{"compound": "Zn3Sb2(1 0 0) slab", "space_group": "P-1", "system": "8.4-Å-thick slab", "method": "DFT-PBEsol", "calculated band gap [eV]": 0.45}
{"compound": "NaN3(11-20) slab", "space_group": "R-3m", "system": "10.9-Å-thick slab", "method": "DFT (LDA)", "ionization potential [eV]": 5.67}
{"compound": "Cs2GeCl5I", "space_group": "I4mm", "method": "DFT (r2SCAN)", "elastic constant C33 [GPa]": 14.46, "elastic constant C44 [GPa]": 8.03, "Poisson's ratio (Hill average)": 0.266, "longitudinal speed of sound in a polycrystal [km/s]": 2.386, "transverse speed of sound in a polycrystal [km/s]": 1.347, "elastic Debye temperature [K]": 138.8}
{"compound": "Y5SiSe5(1 0 0) slab", "space_group": "C2/m", "system": "18.2-Å-thick slab", "method": "DFT (r2SCAN)", "density of states within about 0.2 eV of the Fermi level [states/eV per atom]": 0.299}
{"compound": "Y3Ga2SnGe", "space_group": "Cm", "method": "DFT (r2SCAN)", "volume [Å³ per atom]": 23.4}
{"compound": "BeZn4S5(11-20) slab", "space_group": "R3m", "system": "7.4-Å-thick slab", "method": "DFT-PBEsol", "ionization potential [eV]": 6.15}
{"compound": "EuZnSbF", "system": "(100) thin film, ~8 Å thick, outermost Sb replaced by Bi", "method": "DFT-PBEsol", "mean distance to the nearest neighbour [Å]": 2.528, "height between the outermost atoms [Å]": 7.325, "distance from a replaced site to the nearest atom of the rest of the film [Å]": 2.652}
{"compound": "TiNi6Ge", "space_group": "P4/mmm", "system": "substitutional Cu on the Ni site (next to 8 Ni and 4 Ti), 1 in every 24 substituted", "method": "DFT (LDA)", "density of states within about 0.4 eV of the Fermi level [states/eV per atom]": 0.477}
{"compound": "2H-BaNiO3", "system": "substitutional Al on the Ni site, 1 in every 6 substituted", "method": "DFT-PBEsol", "substitution energy [eV]": -4.17}
{"compound": "NaCeSe2", "space_group": "R-3m", "method": "PBEsol+SOC", "net moment [μB per atom]": 0.24}
{"compound": "MgTe", "space_group": "R-3m", "system": "neutral vacant Te site, Mg-rich case, periodic cell with 28 atoms", "method": "HSE06+D3(BJ)", "remark": "doubtful: it includes the strain energy of another functional's geometry", "defect formation energy [eV]": 2.07}
{"compound": "TiMo3STe7", "space_group": "Pm", "system": "substitutional Br on the Te site (site 1 of 7), 1 in every 14 substituted", "method": "PET-MAD-S 1.6 (machine-learned potential)", "remark": "doubtful: it includes the strain energy of another functional's geometry", "substitution energy [eV]": 0.22}
{"compound": "wolframite-type MgMoO4(0 0 1) slab", "system": "4.9-Å-thick slab", "method": "r2SCAN+rVV10", "calculated band gap [eV]": 4.14, "experimental value": "bulk MgMoO4 (C2/m): band gap = 4.97 eV (single crystal, optical absorption edge)"}
{"compound": "Zn5Te3Se2", "space_group": "C2", "method": "Stillinger-Weber (force field)", "shear modulus (Hill average) [GPa]": 29.77, "Young's modulus (Hill average) [GPa]": 78.42, "highest zone-centre vibration of the computed cell [cm⁻¹]": 314.8, "Poisson's ratio (Hill average)": 0.317, "longitudinal speed of sound in a polycrystal [km/s]": 4.487, "transverse speed of sound in a polycrystal [km/s]": 2.322}
{"compound": "TlSO2F", "space_group": "P21/m", "method": "DD-PBE0", "calculated band gap [eV]": 6.60}
{"compound": "Pb2Ti4O9Cl2", "space_group": "C2/m", "method": "HSEsol", "calculated band gap [eV]": 3.18}
{"compound": "YSc4(1 1 0) slab", "space_group": "I4/m", "system": "20.7-Å-thick slab", "method": "WC", "remark": "doubtful: it includes the strain energy of another functional's geometry", "surface energy [J/m²]": 1.31}
{"compound": "YB6", "space_group": "Pm-3m", "system": "substitutional Ti on the Y site, 1 in every 8 substituted", "method": "DFT-PBEsol", "lattice constant a [Å]": 4.078, "mean distance from the doped site to its 24 nearest neighbours [Å]": 3.065, "change in volume per atom [%]": 0.202}
{"compound": "Sc3Zr2Co2(0 0 1) slab", "space_group": "C2/m", "system": "7.4-Å-thick slab", "method": "SevenNet-l3i5 (machine-learned potential)", "surface energy [J/m²]": 0.97}
{"compound": "Mg2B", "space_group": "C2/m", "system": "P substituting for B, 1 in 18", "method": "DFT-PBEsol", "density of states within about 0.4 eV of the Fermi level [states/eV per atom]": 0.303}
{"compound": "L12 NbRu3", "space_group": "Pm-3m", "system": "W substituting for Nb, 1 in 8", "method": "DFT (r2SCAN)", "lattice constant a [Å]": 3.867, "mean distance from the doped site to its 12 nearest neighbours [Å]": 2.701, "change in volume per atom [%]": -0.360}
{"compound": "TaV2Pt", "space_group": "Ama2", "method": "MACE-MPA-0 (machine-learned potential)", "volume [Å³ per atom]": 15.3}
{"compound": "CdGe2O5", "space_group": "P-1", "system": "substitutional Au on the Cd site, 1 in every 4 substituted", "method": "DFT (LDA)", "remark": "doubtful: it includes the strain energy of another functional's geometry", "substitution energy [eV]": 4.08}
{"compound": "scheelite-type CaMoO4(1 0 1) slab", "space_group": "I41/a", "system": "4.7-Å-thick slab", "method": "HISS", "remark": "doubtful: it includes the strain energy of another functional's geometry", "surface energy [J/m²]": 0.43}
{"compound": "CaBi(10-10) slab", "space_group": "P63/mmc", "system": "16.8-Å-thick slab", "method": "r2SCAN+SOC", "remark": "doubtful", "work function [eV]": 2.64}
{"compound": "Au4Cu3", "space_group": "I4/mmm", "method": "optPBE-vdW", "remark": "doubtful: it includes the strain energy of another functional's geometry", "energy of formation [eV per atom]": -0.02}
{"compound": "Ti3SnC", "space_group": "C2/m", "system": "substitutional Ta on the Ti site (site 2 of 2), 1 in every 18 substituted", "method": "GAM", "remark": "doubtful: it includes the strain energy of another functional's geometry", "substitution energy [eV]": 0.81}
{"compound": "In2Ga2STe3(11-20) slab", "space_group": "R3m", "system": "8.3-Å-thick slab", "method": "DFT-PBEsol", "mean distance to the nearest neighbour [Å]": 2.702, "distance between the film's outermost nuclei [Å]": 7.099, "shortest distance between two atoms [Å]": 2.288}
{"compound": "stannite Ag2CdGeSe4", "space_group": "I-42m", "system": "(100) surface, 14.7 Å film", "method": "DFT-PBEsol", "ionization potential [eV]": 5.85}
{"compound": "KAu3Sn3(0 0 1) slab", "space_group": "Pmmn", "system": "9.3-Å-thick slab", "method": "DFT (LDA)", "density of states within about 0.2 eV of the Fermi level [states/eV per atom]": 0.420}
{"compound": "CaY2As2(1 0 0) slab", "space_group": "P4/mbm", "system": "7.8-Å-thick slab", "method": "optB88-vdW", "remark": "doubtful: it includes the strain energy of another functional's geometry", "surface energy [J/m²]": 1.50}
{"compound": "YPt2Ge(10-10) slab", "space_group": "P63/mmc", "system": "15.0-Å-thick slab", "method": "DFT-PBEsol", "work function [eV]": 3.78}